Simulation summary

C15 TiCo2 in Fd-3m, No. 227, +1% (110) biaxial strain | MS-PBEl | cell volume per atom 12.0 Å³ per atom [experimental value: unstrained TiCo2 (Fd-3m): volume = 12.55 Å³/atom (diffraction)]
tetragonal In2SnS in I-42d, No. 122, +1.5% (001) biaxial strain | r2SCAN meta-GGA | cell volume per atom 31.5 Å³ per atom
monoclinic Ba2CuNiO4 in C2/m, No. 12, -1% (001) biaxial strain | HSE06 hybrid DFT | cell volume per atom 15.8 Å³ per atom
monoclinic Ge2TeSe6 in C2/m, No. 12 | rVV10 | cell volume per atom 25.4 Å³ per atom
monoclinic CaSe2 in C2/m, No. 12 | DFT (PBEsol) | cell volume per atom 28.7 Å³ per atom
orthorhombic WAlSe4 in Cmmm, No. 65 | vdW-DF-cx | cell volume per atom 22.1 Å³ per atom
TiIrZnCu in F-43m | PET-OMAD-S (machine-learned potential) | cell volume per atom 13.6 Å³ per atom
hexagonal Zn2Sb in P6_3/mmc, No. 194 | DFT-LDA | cell volume per atom 19.0 Å³ per atom
rhombohedral GeSn2S6 in R-3, No. 148 | r2SCAN+D3(BJ) | cell volume per atom 21.9 Å³ per atom
tetragonal KNa4CuO2Se in P4/mmm, No. 123 | HSE06 hybrid DFT | cell volume per atom 21.0 Å³ per atom
tetragonal Y2PdAg in P4/mmm, No. 123, -2% (110) biaxial strain | optB88-vdW | cell volume per atom 22.3 Å³ per atom
Mg5S3Te2 in I-4m2 | MACE-MPA-0 (machine-learned potential) | cell volume per atom 27.5 Å³ per atom